First-principles data

[AM05] schafarzikite (FeSb₂O₄) (remark: in its own antiferromagnetic order): net magnetic moment = 0.00 μB per atom
[LDA] orthorhombic MoBr₃ (Pmmn): net magnetic moment = 0.00 μB per atom
[revPBE] rock-salt MnO (Fm-3m) (remark: in its own antiferromagnetic order): net magnetic moment = 0.00 μB per atom
[r2SCAN] MgNi3C (Pm-3m): net magnetic moment = 0.10 μB per atom
[revPBE+D3] hexagonal YbAgGe (P6̄2m): net magnetic moment = 0.00 μB per atom
[r2SCAN+D3] D03 Mn₃Si: net magnetic moment = 0.25 μB per atom
[rev-vdW-DF2] CsCl-type TiCo: net magnetic moment = 0.39 μB per atom
[rVV10] β-FeB (Pnma): net magnetic moment = 0.57 μB per atom [expt.: saturation moment per atom 0.56 μB (extrapolated to 0 K)]
[revTPSS] PrFe4P12 (Im-3) (remark: 4f moments left out): net magnetic moment = 0.00 μB per atom
[LAK] hexagonal Sc₅Pb₃ (P6₃/mcm): net magnetic moment = 0.00 μB per atom
[revTPSS] inverse Heusler Fe₂CoSi: net magnetic moment = 1.25 μB per atom [expt.: saturation moment per atom 1.248 μB (inverse Heusler Xa (Hg2CuTi type))]
[vdW-DF3-opt2] Heusler Ni₂NbAl: net magnetic moment = 0.00 μB per atom